Computed values

trigonal ordered Ga0.5Al0.5N (space group P3m1, trigonal), (0001) biaxial strain, ε = +3% by HSE06@PBE => computed band gap 3.71 eV
trigonal ordered Sc0.5Al0.5N (space group P-3m1, trigonal) by HSE => computed band gap 1.31 eV
rhombohedral YSc2In2N5 (space group R-3m, rhombohedral), (0001) biaxial strain, ε = -1.5% by GGA-PBE => computed band gap 1.21 eV
rhombohedral barium titanate, -1.5% [0001] uniaxial strain by GGA-PBEsol => computed band gap 2.22 eV; vs experimental value: unstrained BaTiO3 (perovskite, P4mm): band gap 3.3 eV (approximate)
monoclinic Hg3Bi2S2Cl8 (space group C2/m, monoclinic) by PBE+D3(BJ) => computed band gap 2.95 eV; vs experimental value: optical gap 3.26 eV (at an unstated temperature, by optical measurement)
hexagonal CsLiS (space group P6_3/mmc, hexagonal) by GW (G0W0 from PBE) => computed band gap 3.92 eV
trigonal Ga5AlP4As2 (space group P3m1, trigonal), -0.8% [11-20] uniaxial strain by WC => computed band gap 0.40 eV
trigonal ordered Mg0.5Zn0.5O (space group P3m1, trigonal), pressure: 10 GPa by GW (G0W0 from PBE) => computed band gap 3.35 eV; vs experimental value: Mg0.5Zn0.5O (alloy): band gap 4.5 eV (film, metastable solid solution)
trigonal ordered Sb2Se0.75Te0.25 (space group P3m1, trigonal), in the Bi8Se3Te lattice by GGA-PBE => computed band gap 0.00 eV
trigonal Sn4ZrSe10 (space group P-3m1, trigonal) by rVV10 => computed band gap 0.21 eV
Pt3Pb2TeS (space group R3m) by GGA-PBE => computed band gap 0.00 eV
trigonal Li13Sn5 (space group P-3m1, trigonal) by GGA-PBE => computed band gap 0.00 eV
ZnO (zinc oxide) by GW (G0W0 from PBE) => computed band gap 1.81 eV; vs experimental value: band gap 3.37 eV (wurtzite)
SnO2 (tin dioxide), 2D form by HSE => computed band gap 4.09 eV
orthorhombic LaLuAl2O6 (space group Imm2, orthorhombic) by HSE06@PBE => computed band gap 6.40 eV
Sr3HfTi2O9 (space group P-3m1) by HSE => computed band gap 3.72 eV
tetragonal Rb2MnF4 (rubidium tetrafluoromanganate(II)) (space group I4/mmm, tetragonal), (001) biaxial strain, ε = -0.75% by GGA-PBEsol => computed band gap 2.24 eV
TiSi2O6 (space group C222), on the lattice of Si2GeO6 by GGA-PBE => computed band gap 4.38 eV
rhombohedral MgO2 (magnesium peroxide) (space group R-3m, rhombohedral), +3.6% shear deformation between [1-100] and [0001] by GGA-PBEsol => computed band gap 2.37 eV; vs experimental value: MgO2 (Pa-3): optical gap 4.41 eV (nanostructure, UV-Vis absorption)
BiSbS3, 2D form, in the BiSbSe3 lattice by PBE0@PBE => computed band gap 1.75 eV
hexagonal Pd2AuNiGe2 (space group P-6m2, hexagonal), in the Pd2CoNiGe2 lattice by LDA => computed band gap 0.00 eV
orthorhombic ScCrH2 (space group Pmmm, orthorhombic), +1% [001] uniaxial strain by GGA-PBE => computed band gap 0.00 eV
orthorhombic AgLi2F3 (space group Immm, orthorhombic), pressure: 4.5 GPa by PBE0@PBE => computed band gap 4.23 eV
tetragonal ZnIn2S4 (zinc indium sulfide) (space group I-4, tetragonal) by HSE06@PBE => computed band gap 2.57 eV; vs experimental value: ZnIn2S4 (phase not stated): band gap 2.2 eV